Computed values

Q: What does DFT-r2SCAN give for YAu$_{2}$GaAl [P4/nmm] (+0.8% (001) biaxial strain)?
A: The unit-cell edge length a is 4.312 Å, the c is 10.54 Å, the theoretical density is 9.817 g/cm³, the average distance from each atom to its closest neighbor is 2.667 Å, the smallest first-neighbour distance of yttrium is 3.259 Å and the distance from Y to its farthest first-shell neighbor is 3.445 Å.

Task: estimate the DFT-r2SCAN result for Ti$_{3}$PtSi$_{4}$ [Pm] (+1.5% [001] uniaxial strain).
Answer: unit-cell edge length a 4.902 Å, b-axis length 3.693 Å, c 6.557 Å, theoretical density 6.309 g/cm³, average distance from each atom to its closest neighbor 2.461 Å and smallest first-neighbour distance of silicon 2.418 Å

Q: What does r²SCAN+rVV10 give for GeSb2S4 [I-4m2]?
A: The unit-cell edge length a is 5.439 Å, the c is 10.76 Å, the theoretical density is 4.636 g/cm³, the average distance from each atom to its closest neighbor is 2.695 Å and the shortest distance between germanium and a neighbouring atom is 2.666 Å.

Task: estimate the DFT-r2SCAN result for In4NSb3 [R3m] (at 4.5 GPa).
Answer: unit-cell edge length a 4.241 Å, c 42.75 Å, theoretical density 6.274 g/cm³, average distance from each atom to its closest neighbor 2.533 Å, smallest first-neighbour distance of antimony 2.701 Å and distance from Sb to its farthest first-shell neighbor 2.785 Å

Task: estimate the r²SCAN+D3(BJ) result for SbB$_{2}$NAs$_{2}$ [Imm2].
Answer: unit-cell edge length a 2.843 Å, b-axis length 3.314 Å, c 19.21 Å, theoretical density 5.636 g/cm³, average distance from each atom to its closest neighbor 1.948 Å and smallest first-neighbour distance of boron 1.621 Å

As measured, La2CuO4 (I4/mmm) has a = 3.81, c = 13.18 Å (tetragonal). As measured, La2CuO4 (Cmce) has a density of 7.03 g/cm³ (single crystal, annealed in N2).
Q: What does DFT-PBEsol give for T′-La$_{2}$CuO$_{4}$?
A: The unit-cell edge length a is 3.959 Å, the c is 12.51 Å, the theoretical density is 6.863 g/cm³ and the average distance from each atom to its closest neighbor is 2.193 Å.

As measured, YPd5Al2 (tetragonal ZrNi2Al5-type, I4/mmm) at ambient pressure has a = 4.121, c = 14.822 Å (powder, X-ray diffraction).
Q: What does DFT-r2SCAN give for YPd$_{5}$Al$_{2}$ [I4/mmm] (at 15 GPa)?
A: The unit-cell edge length a is 4.005 Å, the c is 14.45 Å, the theoretical density is 9.668 g/cm³, the average distance from each atom to its closest neighbor is 2.587 Å, the smallest first-neighbour distance of aluminum is 2.505 Å and the distance from Al to its farthest first-shell neighbor is 2.833 Å.

Q: What does DFT-PBEsol give for TbMnSb2 [P4/nmm]?
A: The unit-cell edge length a is 4.247 Å, the c is 9.899 Å, the theoretical density is 8.507 g/cm³, the average distance from each atom to its closest neighbor is 2.869 Å, the smallest first-neighbour distance of manganese is 2.661 Å and the distance from Mn to its farthest first-shell neighbor is 3.327 Å.

Task: estimate the DFT-r2SCAN result for In3GaAs3Sb [P4/mmm].
Answer: unit-cell edge length a 4.067 Å, c 11.44 Å, theoretical density 6.679 g/cm³ and average distance from each atom to its closest neighbor 2.718 Å

Task: estimate the DFT-r2SCAN result for Ga$_{6}$As$_{3}$P$_{2}$Sb [Cm].
Answer: unit-cell edge length a 6.945 Å, b-axis length 12.04 Å, c 7.006 Å, theoretical density 4.964 g/cm³, average distance from each atom to its closest neighbor 2.420 Å and conventional unit cell angle β 109.2 °

Task: estimate the DFT-PBEsol result for Ti$_{3}$Co$_{5}$ [Cmmm].
Answer: unit-cell edge length a 6.413 Å, b-axis length 7.627 Å, c 3.861 Å, theoretical density 7.708 g/cm³, average distance from each atom to its closest neighbor 2.432 Å and smallest first-neighbour distance of cobalt 2.382 Å

Task: estimate the r²SCAN+D3(BJ) result for TaSn3SSe7 [P3m1] (-0.5% biaxial strain in the (0001) plane).
Answer: unit-cell edge length a 3.705 Å, c 24.85 Å, theoretical density 6.305 g/cm³, average distance from each atom to its closest neighbor 2.652 Å, smallest first-neighbour distance of selenium 2.633 Å and distance from Se to its farthest first-shell neighbor 2.680 Å

Task: estimate the HSE06+D3 result for Sb$_{2}$Ga$_{2}$SSe$_{5}$ [Cm] (-0.75% [001] uniaxial strain).
Answer: unit-cell edge length a 20.00 Å, b-axis length 3.729 Å, c 6.833 Å, theoretical density 5.510 g/cm³, average distance from each atom to its closest neighbor 2.576 Å and smallest first-neighbour distance of gallium 2.457 Å

Task: estimate the DFT-r2SCAN result for IrRh3Al12 [Imm2].
Answer: unit-cell edge length a 4.257 Å, b-axis length 15.48 Å, c 7.373 Å, theoretical density 5.637 g/cm³, average distance from each atom to its closest neighbor 2.501 Å and smallest first-neighbour distance of rhodium 2.444 Å

Task: estimate the r²SCAN+D3(BJ) result for C12H8AuN5O3 [C2, #5] (+1.5% (001) biaxial strain).
Answer: unit-cell edge length a 26.59 Å, b-axis length 7.106 Å, c 3.533 Å, theoretical density 2.334 g/cm³, average distance from each atom to its closest neighbor 1.188 Å and smallest first-neighbour distance of carbon 1.081 Å

Q: What does DFT-PBEsol give for FePt$_{3}$Ni$_{8}$ [P2/m] (-1.5% (100) biaxial strain)?
A: The unit-cell edge length a is 5.153 Å, the b-axis length is 3.552 Å, the c is 8.069 Å, the theoretical density is 13.30 g/cm³, the average distance from each atom to its closest neighbor is 2.512 Å and the smallest first-neighbour distance of platinum is 2.514 Å.

Task: estimate the DFT-r2SCAN result for PtFe$_{6}$Ni$_{7}$ [P4/mmm] (at 3 GPa).
Answer: unit-cell edge length a 2.537 Å, c 24.66 Å, theoretical density 9.841 g/cm³, average distance from each atom to its closest neighbor 2.496 Å, smallest first-neighbour distance of iron 2.492 Å and distance from Fe to its farthest first-shell neighbor 2.537 Å

Q: What does DFT-r2SCAN give for BaLaFeSnO$_{6}$ [Pc] (spin polarisation off)?
A: The unit-cell edge length a is 5.642 Å, the b-axis length is 5.632 Å, the c is 9.715 Å, the theoretical density is 7.202 g/cm³ and the average distance from each atom to its closest neighbor is 2.087 Å.

Experimentally, unstrained YbNi2Ge2 (CeAl2Ga2 type, I4/mmm) has a = 4.001, c = 9.733 Å.
Task: estimate the DFT-r2SCAN result for YbNi$_{2}$Ge$_{2}$ [I4/mmm] (+1.5% [001] uniaxial strain).
Answer: unit-cell edge length a 3.994 Å, c 9.979 Å, theoretical density 9.091 g/cm³, average distance from each atom to its closest neighbor 2.486 Å, smallest first-neighbour distance of nickel 2.332 Å and distance from Ni to its farthest first-shell neighbor 2.332 Å

Task: estimate the DFT-HSE06 result for NaLiBeGeSe$_{4}$ [I-4].
Answer: unit-cell edge length a 6.213 Å, c 9.576 Å, theoretical density 3.840 g/cm³, average distance from each atom to its closest neighbor 2.385 Å, smallest first-neighbour distance of selenium 2.248 Å and distance from Se to its farthest first-shell neighbor 2.829 Å

Q: What does DFT-r2SCAN give for Ba$_{3}$Ga$_{2}$O$_{6}$ [I4/mmm] (at 20 GPa)?
A: The unit-cell edge length a is 3.804 Å, the c is 20.60 Å, the theoretical density is 7.213 g/cm³, the average distance from each atom to its closest neighbor is 2.074 Å, the smallest first-neighbour distance of barium is 2.524 Å and the distance from Ba to its farthest first-shell neighbor is 2.761 Å.

Q: What does r²SCAN+rVV10 give for Ni$_{2}$AsI [R3m]?
A: The unit-cell edge length a is 3.691 Å, the c is 20.40 Å, the theoretical density is 6.607 g/cm³, the average distance from each atom to its closest neighbor is 2.357 Å, the smallest first-neighbour distance of arsenic is 2.305 Å and the distance from As to its farthest first-shell neighbor is 2.310 Å.

Experiment gives CaC4O4 (I41/amd) a = 6.878, c = 10.201 Å (SrADC type, tetragonal, 300 K, X-ray diffraction).
Q: What does DFT-HSE06 give for CaC$_{4}$O$_{4}$ [I4$_{1}$/amd]?
A: The unit-cell edge length a is 6.936 Å, the c is 10.24 Å, the theoretical density is 2.050 g/cm³, the average distance from each atom to its closest neighbor is 1.367 Å, the smallest first-neighbour distance of carbon is 1.203 Å and the distance from C to its farthest first-shell neighbor is 1.254 Å.

Task: estimate the DFT-r2SCAN result for BaLaPd2P2 [P-3m1] (-2.4% biaxial strain in the (0001) plane).
Answer: unit-cell edge length a 4.141 Å, c 8.910 Å, theoretical density 6.915 g/cm³, average distance from each atom to its closest neighbor 2.675 Å, smallest first-neighbour distance of barium 3.352 Å and distance from Ba to its farthest first-shell neighbor 3.410 Å

Experimentally, Zn2SiO4 (Imma) has a = 5.74, b = 11.507, c = 8.396 Å (diffraction, on the paper's own axes). Experimentally, unstrained Zn2SiO4 (beta (modified spinel), Imma) has a density of 5.34 g/cm³.
Task: estimate the DFT-r2SCAN result for Zn$_{2}$SiO$_{4}$-V [Imma] (-2.4% (100) biaxial strain).
Answer: unit-cell edge length a 5.869 Å, b-axis length 11.24 Å, c 8.193 Å, theoretical density 5.478 g/cm³, average distance from each atom to its closest neighbor 1.780 Å and smallest first-neighbour distance of silicon 1.629 Å

Task: estimate the DFT-r2SCAN result for Ta3Ir2PdGaAlIn [Pm] (-1.5% uniaxial strain along [001]).
Answer: unit-cell edge length a 7.566 Å, b-axis length 2.938 Å, c 7.472 Å, theoretical density 14.27 g/cm³, average distance from each atom to its closest neighbor 2.656 Å and smallest first-neighbour distance of indium 2.701 Å

Q: What does DFT-PBEsol give for Mn5Fe2Ni7 [P4/mmm]?
A: The unit-cell edge length a is 2.923 Å, the c is 18.98 Å, the theoretical density is 8.159 g/cm³ and the average distance from each atom to its closest neighbor is 2.467 Å.

Task: estimate the DFT-HSE06 result for cubic Ba2BiTaO6 [Fm-3m] (at 5 GPa).
Answer: unit-cell edge length a 8.498 Å, theoretical density 8.231 g/cm³, average distance from each atom to its closest neighbor 2.208 Å, smallest first-neighbour distance of tantalum 1.969 Å, distance from Ta to its farthest first-shell neighbor 1.969 Å and ΔV/V$_{0}$ -3.236 %

Task: estimate the DFT-r2SCAN result for Ca$_{8}$Mg$_{5}$Zn [Cmmm] (at 1 GPa).
Answer: unit-cell edge length a 5.316 Å, b-axis length 30.79 Å, c 5.316 Å, theoretical density 1.937 g/cm³, average distance from each atom to its closest neighbor 3.250 Å and smallest first-neighbour distance of zinc 3.255 Å

Q: What does DFT-r2SCAN give for Pb$_{3}$SnSe$_{4}$ [Cmmm]?
A: The unit-cell edge length a is 8.689 Å, the b-axis length is 12.28 Å, the c is 4.342 Å, the theoretical density is 7.568 g/cm³ and the average distance from each atom to its closest neighbor is 3.055 Å.

As measured, Ti4GaC3 (P63/mmc) has a = 3.069, c = 23.44 Å (single crystal, single-crystal X-ray diffraction).
Task: estimate the DFT-r2SCAN result for Ti$_{4}$GaC$_{3}$ MAX phase.
Answer: unit-cell edge length a 3.083 Å, c 23.19 Å, theoretical density 5.169 g/cm³ and average distance from each atom to its closest neighbor 2.194 Å

Task: estimate the HSE06+D3 result for CClN [I4mm].
Answer: unit-cell edge length a 5.118 Å, c 5.654 Å, theoretical density 1.378 g/cm³, average distance from each atom to its closest neighbor 1.306 Å, smallest first-neighbour distance of chlorine 1.605 Å and distance from Cl to its farthest first-shell neighbor 1.605 Å